Q: What does LDA (VWN) give for YNi4Sn (space group Cmmm)?
A: The D(E) averaged from about 0.2 eV below to about 0.2 eV above E$_{F}$ is 0.767 states/eV per atom.

Task: estimate the r2SCAN result for Al$_{5}$C$_{3}$N (space group P6$_{3}$mc) (-3% biaxial strain parallel to (10-10)) (remark: without LO-TO splitting).
Answer: highest optical phonon frequency at Γ 965 cm-1
In experiments on unstrained Al5C3N (P63mc), the highest zone-centre phonon is 855 cm⁻¹ (powder, Raman backscattering).

Q: What does PBEsol give for FeCo$_{2}$PdN (space group P4/mmm) (+1.12% shear, axes [110] and [001])?
A: The lowest optical-branch frequency at the BZ center (negative for an imaginary mode) is 112.9 cm-1.

Q: What does MACE-MPA-0+D3(BJ) (machine-learned potential) give for distrontium stannate (space group Cmce) (-1% biaxial strain parallel to (100))?
A: The lowest optical-branch frequency at the BZ center (negative for an imaginary mode) is -25.00 cm-1.

Task: estimate the r2SCAN result for Ba$_{2}$LaNbO$_{6}$ (space group I4/m) (+0.8% strain applied along the [100] axis).
Answer: lowest optical-branch frequency at the BZ center (negative for an imaginary mode) -56.41 cm-1

Task: estimate the r2SCAN result for ceria (ceric oxide) (space group Fm-3m) (+1% biaxial strain parallel to (001)).
Answer: lowest optical-branch frequency at the BZ center (negative for an imaginary mode) 258.8 cm-1, lattice thermal conductivity at 300 K, averaged over x, y and z 11.84 W/m·K, κ$_{L}$ perpendicular to c at 300 K 11.72 W/m·K, c-axis κ$_{lat}$ at 300 K 12.08 W/m·K and mean κ$_{lat}$ of the monoisotopic crystal at T = 300 K 11.86 W/m·K
In experiments on unstrained CeO2 (Fm-3m), the thermal conductivity is 10.8 W/(m K) (300 K), the thermal conductivity is 12.1 W/(m K) (ceramic, 99+% pure, density 7.0 g/cm3) and the thermal conductivity is 0.117 W/(cm K) (ceramic, 320.3 K, sintered, density 6.20 g/cm3).

Q: What does r2SCAN give for Sn$_{2}$Si$_{3}$C$_{3}$ (space group Pm)?
A: The lowest optical-branch frequency at the BZ center (negative for an imaginary mode) is 73.49 cm-1.

Q: What does AM05 give for LiZn$_{2}$GaAl (space group I-4m2)?
A: The volume is 17.2 Å³/atom.

Task: estimate the r2SCAN result for V$_{4}$InC$_{2}$As (space group P-6m2).
Answer: phonon-limited basal-plane resistivity at 300 K 35.91 μΩ cm, ρ$_{c}$ (phonon-limited, 300 K) 96.23 μΩ cm, λ 0.604 and electron mean free path (EMFP) at 300 K 3.647 nm

Q: What does r2SCAN give for scheelite lutetium orthoniobate (ε$_{biax}$ = +1% in the (001) plane, all other strains zero)?
A: The strain energy is 3.056 meV/atom and the mean in-plane stress (negative in compression) is 4.010 GPa.

Task: estimate the PET-OMAD-S (machine-learned potential) result for ordered In$_{0.5}$Ga$_{0.5}$N (space group R3m) (under 16 GPa).
Answer: volume 12.3 Å³/atom

Q: What does HSEsol give for YCuIn$_{5}$ (space group P4/mmm)?
A: The volume is 22.4 Å³/atom.